{"formula": "hexagonal ZnTe", "sg": "P63mc", "xc": "PET-OMat-S (machine-learned potential)", "G_VRH [GPa]": 20.93, "Young's modulus (Voigt–Reuss–Hill average) [GPa]": 53.59, "second-order elastic constant C11 [GPa]": 70.76, "second-order elastic constant C12 [GPa]": 31.21, "second-order elastic constant C13 [GPa]": 19.00, "second-order elastic constant C33 [GPa]": 86.40, "experiment": "ZnTe (F-43m): shear modulus = 23.4 GPa, Young's modulus = 61.1 GPa"}
{"formula": "triclinic Sn2SiGeO8", "sg": "P1", "case": "-0.8% biaxial strain in the (010) plane", "xc": "r2SCAN", "E_strained − E_unstrained [meV atom⁻¹]": 0.298, "direction-averaged in-plane stress σ_ip (positive for tension) [GPa]": -0.318}
{"formula": "SmMnCu4Ga", "sg": "Pnma", "xc": "PBE", "formation energy from the elements [eV/atom]": -0.2}
{"formula": "cubic Sr7CaTi8O24", "sg": "Pm-3m", "xc": "PBE", "remark": "doubtful", "hole eff. mass (directional harmonic avg.) [mₑ]": 1.160}